With r2SCAN, we obtain for cubic Si<sub>27</sub>As<sub>4</sub>(110) in I-43m, no. 217 (remark: may be polar) a surface energy of 1.41 J m-2. Calculations on In5O5(OH)Cl4 in P21/m (start: HSE06) with G₀W₀@HSE06 with spin-orbit coupling yield a computed E<sub>gap</sub> of 3.00 eV. With r2SCAN, we obtain for triclinic W<sub>2</sub>Mg<sub>5</sub>N<sub>7</sub> in P-1, no. 2 (non-spin-polarized) a formation enthalpy of -0.96 eV/atom. With DD-r2SCANH, we obtain for orthorhombic PNF<sub>2</sub> in Cmc2<sub>1</sub>, no. 36 a DD-r²SCANH E<sub>g</sub>(min. direct) − E<sub>g</sub>(fundamental) of 0.00 eV. With vdW-DF3-opt2, we obtain for triclinic Li<sub>2</sub>N<sub>2</sub>H<sub>7</sub>As in P1, no. 1 a crystallographic density D<sub>x</sub> of 1.64 g/cm^3 and a ΔE vs. competing phases of 31 meV/atom. With HSE06, we obtain for hexagonal NbKTe<sub>2</sub> in P6<sub>3</sub>/mmc, no. 194 a computed E<sub>gap</sub> of 0.96 eV. With r2SCAN+rVV10, we obtain for Cs6Tl2YTe4F23 in C2/m an incompressibility of 22 GPa. Calculations on triclinic Hf<sub>12</sub>O<sub>23</sub> in P1, no. 1 with r2SCAN yield a volume of 14.3 A^3/atom. Calculations on Fe2W2MoO12 in C2/c with r2SCAN+U yield a formation enthalpy of -1.96 eV/atom. With r2SCAN, we obtain for orthorhombic LuB<sub>2</sub>C<sub>2</sub> in Pbam, no. 55 a shear modulus of 158 GPa and a modulus of elasticity of 373 GPa. With r2SCAN, we obtain for Th5N4H8 in P-1 an incompressibility of 112 GPa. Calculations on tetragonal ScFrO<sub>2</sub> in P4/nmm, no. 129 with r2SCAN+rVV10 yield a shear modulus of 24 GPa and a modulus of elasticity of 62 GPa. Calculations on orthorhombic GeSeS in I2<sub>1</sub>2<sub>1</sub>2<sub>1</sub>, no. 24 with r2SCAN+rVV10 yield a net magnetic moment μ of 0.00 μB per atom. Calculations on Nb2O5 in Pmmn with r2SCAN yield a shear modulus of 56 GPa and a modulus of elasticity of 150 GPa. As measured, Nb2O5 (P2/m) has a shear modulus of 58.5 GPa (polycrystal, 295 K, sonic resonance). As measured, Nb2O5 (phase not stated) has a Young's modulus of 180 GPa (298 K). With B3LYP, we obtain for triclinic BeZn<sub>11</sub>Cd<sub>11</sub>CaO<sub>24</sub> in P1, no. 1 a formation enthalpy of -1.49 eV/atom. With r2SCAN, we obtain for Sc2CuAgSn2 in P-4m2 a formation enthalpy of -0.53 eV/atom.